compound & space group & case & lab value & method & remark & cell volume per atom [Å³/atom] \\
\hline
GeI₃ & #148 & ε_biax = +3% in the (101̄0) plane & - & HSE06+D3 & - & 49.0 \\
WS2 & P-6m2 & at 4.5 GPa & WS2 (R3m) at ambient pressure: volume = 17.74 Å³/atom (diffraction) & CHGNet 0.3.0+D3(BJ) (machine-learned potential) & - & 17.0 \\
MgSc3Ru6Ni2 & R3m & - & - & DFT-PBEsol & - & 15.1 \\
VSn2PtSe8 & P3m1 & -1.6% uniaxial strain along [0001] & - & r2SCAN+rVV10 & - & 23.3 \\
Sr₆TeS₄Se & #12 & - & - & DFT (r2SCAN) & - & 29.8 \\
GeI₄ & #15 & - & GeI4 (Pa-3): volume = 42.02 Å³/atom (diffraction) & HSE06+D3 & - & 48.1 \\
HfZrPt12In2 & I4/mmm & - & - & DFT-PBEsol & - & 15.9 \\
NaClF & I4/mmm & - & - & DFT-PBEsol & - & 17.0 \\
Mo₁₆AgAu & #12 & - & - & DFT-PBEsol & - & 15.6 \\
XeF4 & I4/m & at 2 GPa & - & rVV10 & - & 14.5 \\
Fe₇Pb₇F₃₄ & #12 & - & volume = 14.24 Å³/atom (diffraction) & r2SCAN+rVV10 & not the ground state & 13.9 \\
Zr₃Pd₂Ni₂Bi₂As₂ & #6 & - & - & DFT (r2SCAN) & - & 19.1 \\
HgInSbSe & R3m & - & - & DFT (r2SCAN) & - & 32.7 \\
RuOCl₂ & #71 & 6 GPa & - & HSE06+D3(BJ) & - & 15.9 \\
Cs₂AlH₄F & #123 & - & - & SevenNet-0 (machine-learned potential) & - & 21.0 \\
ZnSc₂SnO₆ & #146 & - & - & hybrid DFT (HSE06) & - & 11.7 \\
Ti₂Fe & #139 & - & - & EAM (force field) & doubtful: it relaxed to a cell whose proportions differ from the given one's by over 8% & 15.1 \\
C₆H₆IN & #11 & - & - & r2SCAN+D3(BJ) & - & 11.7 \\
LiUFe₄P₄ & #65 & - & - & DFT (r2SCAN) & - & 12.9 \\
LuZrN₂ & #123 & - & - & r2SCAN+rVV10 & - & 12.5 \\
ZrMoGe₄ & #22 & - & - & DFT (r2SCAN) & - & 16.7 \\
ScSb₃Se₄Te₂ & #8 & -2% [010] uniaxial strain & - & HSE06+D3 & - & 28.9 \\
LiAg₃Cd₂Ge₂S₄Se₄ & #5 & - & - & DFT-PBEsol & - & 23.5 \\
ThBi & #166 & -2% [0001] uniaxial strain & - & DFT-PBEsol & - & 29.9 \\